Calculations on Ge3Si5 in Amm2 (-2% biaxial strain in the (100) plane) with HSE06@PBE (remark: doubtful: the step to a band edge, which was taken from another method's bands, may not hold here) yield a calculated smallest direct gap of 0.727 eV.

Calculations on Hf2VN3 in #164 with PET-MAD-S 1.6 (machine-learned potential) yield a volume of 11 Å³ per atom.

With LDA, we obtain for AlBNP in P-6m2 a lowest optical phonon at the zone centre (negative if imaginary) of 52.59 cm⁻¹.

With MACE-MPA-0 (machine-learned potential), we obtain for Ir2Co5Ni in #12 (remark: without LO-TO splitting) a highest zone-center phonon of 236 cm⁻¹.

Calculations on Cu2NiO3 in #131 (under uniaxial strain of -1.2% in the [110] direction) with PET-MAD-S 1.6 (machine-learned potential) yield an energy relative to the unstrained cell of 0.181 meV/atom and a uniaxial stress, positive in tension of -0.504 GPa.

Calculations on Sn3As4 in #176 with rev-vdW-DF2 yield a volume of 34 Å³ per atom.

With MACE-MPA-0+D3(BJ) (machine-learned potential), we obtain for MgSiO3 in R32 (remark: without LO-TO splitting) a highest zone-center phonon of 827 cm⁻¹. In experiments on MgSiO3 (R-3), the highest zone-centre phonon is 802 cm⁻¹ (powder, 293 K, Raman spectroscopy).

Calculations on K2Se (potassium selenide) in #225 (with the lattice vectors of K2Te) with HSE06 yield a calculated band gap of 2.4 eV.

With r2SCAN, we obtain for LaScB2Se6 in #148 a volume of 26 Å³ per atom.

Calculations on Na2TaNbO6 in #83 ((001) biaxial strain, ε = +1%) with PET-OMAD-S (machine-learned potential) yield an energy relative to the unstrained cell of 1.993 meV/atom and a mean in-plane stress, positive in tension of 2.622 GPa.

With PBE0, we obtain for Ge2SbScTe5 in P3m1 (+3.6% biaxial strain in the (0001) plane, other dimensions held) a calculated smallest direct gap of 1.246 eV.

Calculations on BaCd2Sb2 in #164 with PBE yield a density of 6.001 g/cm³, a mean distance to the nearest neighbour of 3.056 Å, a lattice constant a of 4.870 Å, a lattice constant c of 8.159 Å and a mean distance from the Sb site to its 4 nearest neighbours of 2.956 Å. Experimentally, it has a = 4.77, c = 8.08 Å (single crystal, single-crystal X-ray diffraction).